Calculated properties

Heusler NbCo2Al [Fm-3m, cubic] by PBEsol+SOC -> electronic DOS in a window of about ±0.2 eV centered on the Fermi energy 0.356 states/eV per atom, maximum local spin moment 1.004 μ_B, largest absolute orbital contribution to an atom's magnetic moment 0.036 μ_B [expt.: ordered moment = 0.67 μB (for Co)]
NbTiGe [I4/mmm] by r²SCAN+rVV10 -> electronic DOS in a window of about ±0.2 eV centered on the Fermi energy 0.578 states/eV per atom
TiTa2W3 [P4/mmm] by r²SCAN+SOC -> electronic DOS in a window of about ±0.2 eV centered on the Fermi energy 1.039 states/eV per atom
NbCu4 [I4/m, tetragonal] by r²SCAN+rVV10 -> electronic DOS in a window of about ±0.2 eV centered on the Fermi energy 0.604 states/eV per atom